DFT results

Formula  Space group  Case  Method  Remark  Result  experiment
Ca2Co3Cu  R-3m  on the lattice of Ca2Co3Au  HSE  -  calculated band gap E_g 0.00 eV  -
TiPdIn  P6_3/mmc  -  r²SCAN  -  ρ 8.640 g/cm3; ⟨d_NN⟩ 2.711 angstrom; unit-cell edge length a 4.642 angstrom; lattice constant c 5.543 angstrom; ⟨d⟩ from the In site to its 11 NNs 2.881 angstrom  -
Y2N  P-3m1  -  WC  -  DOS near E_F (about ±0.2 eV) 1.107 states/eV per atom; Fermi-surface average of v_F 2.594 10⁵ m/s  -
VW3N4  Amm2  -  GGA-PBEsol  -  DOS near E_F (about ±0.2 eV) 0.495 states/eV per atom; Voigt–Reuss–Hill shear modulus 218.5 GPa; VRH Young's modulus 552.9 GPa; isotropic Poisson ratio (VRH) 0.265; isotropic aggregate V_P 6.953 km/s; speed of sound (shear waves, polycrystal) 3.930 km/s  -
RbLiMg3O4  Cm  -  SevenNet-0+D3(BJ) (machine-learned potential)  -  B_0 71 GPa  -
KBe2BO3F2  R32  -2.25% biaxial strain in the (10-10) plane  MN12-SX  -  calculated band gap E_g 7.85 eV  unstrained KBe2BO3F2 (R32): optical gap = 8.43 eV (UV absorption edge)
PbCdSe2  R3m  -  r²SCAN  without LO-TO splitting  highest-frequency Γ mode without LO–TO splitting 184 cm⁻¹  -
Hg3Zn2S5  R3m  -  GGA-PBEsol  -  lowest optical-branch frequency at the BZ center (negative for an imaginary mode) 20.82 cm⁻¹; in-plane (⊥ c) lattice thermal conductivity at 300 K 1.367 W/(m·K)  -